DFT results

compound & space group & method & remark & result & observed \\
\hline
Na2MnGe2Se6 & I4/mcm & LDA & - & lattice parameter a 7.543 Å; c-axis length 18.368 Å & a = 7.772, c = 19.077 Å (153 K, diffraction) \\
TbB2 & P6/mmm & PBE & - & lattice parameter a 3.303 Å & a = 3.28, c = 3.86 Å (hexagonal) \\
In4Te3 & No. 58 & revPBE & - & lattice parameter a 13.238 Å; b lattice parameter 16.583 Å; c-axis length 4.539 Å & a = 12.756, b = 15.63, c = 4.441 Å (diffraction, on the paper's own axes) \\
MnP-type PtGe & No. 62 & r²SCAN0 & - & lattice parameter a 5.736 Å; b lattice parameter 3.666 Å; c-axis length 6.089 Å & a = 5.75, b = 3.72, c = 6.11 Å (powder, X-ray diffraction, on the paper's own axes) \\
MoSi2-type OsAl2 & - & r²SCAN+rVV10 & - & lattice parameter a 3.151 Å; c-axis length 8.297 Å & a = 3.162, c = 8.302 Å \\
Li2ZnGe & No. 216 & r²SCAN0 & - & lattice parameter a 6.087 Å & a = 6.114 Å (cubic, single crystal, 173 K, single-crystal X-ray diffraction) \\
CrF2 & No. 14 & revPBE+D3 & D3 may have made this false & lattice parameter a 3.678 Å; b lattice parameter 4.644 Å; c-axis length 5.528 Å; crystallographic angle β 121.80 deg & a = 3.505 Å (diffraction cell quoted from ICSD 31827, on the paper's own axes) \\
Tm2ZnS4 & No. 62 & AM05 & - & lattice parameter a 13.246 Å; b lattice parameter 7.714 Å; c-axis length 6.208 Å & a = 13.308, b = 7.769, c = 6.285 Å (diffraction, on the paper's own axes) \\
beta-ThSi2 & - & vdW-DF-cx & - & lattice parameter a 4.109 Å; c-axis length 4.129 Å & a = 4.136, c = 4.126 Å (AlB2 type, low-temperature form) \\
geikielite (MgTiO3) & No. 148 & vdW-DF2 & - & lattice parameter a 5.150 Å; c-axis length 14.199 Å & a = 5.054, c = 13.905 Å (geikielite, powder, 298 K, after cooling from 890 C, X-ray diffraction) \\
tetragonal SrC2 & I4/mmm & PBEsol & - & lattice parameter a 4.052 Å; c-axis length 6.747 Å & a = 4.12, c = 6.72 Å (CaC2 type) \\
AgPd(IO3)3 & No. 2 & RPBE & it relaxed far from the starting structure & lattice parameter a 7.977 Å; b lattice parameter 9.388 Å; c-axis length 8.974 Å; α 63.15 deg; crystallographic angle β 80.05 deg; interaxial angle gamma 87.48 deg & - \\
olivine-type LiNiPO4 & - & vdW-DF-cx & - & lattice parameter a 9.969 Å; b lattice parameter 5.840 Å; c-axis length 4.684 Å & a = 10.036, b = 5.856, c = 4.676 Å (powder X-ray diffraction, on the paper's own axes) \\
paraelectric SbSI & - & MS2 & - & lattice parameter a 8.696 Å; b lattice parameter 4.072 Å; c-axis length 10.634 Å & a = 8.52, b = 4.1, c = 10.13 Å (diffraction, on the paper's own axes) \\
K3B6O10Cl & No. 160 & r2SCAN & - & lattice parameter a 10.082 Å; c-axis length 8.879 Å & a = 10.075, c = 8.864 Å (296 K, diffraction) \\
spinel Ni3S4 & - & r²SCAN-L & - & lattice parameter a 9.450 Å & a = 9.48 Å \\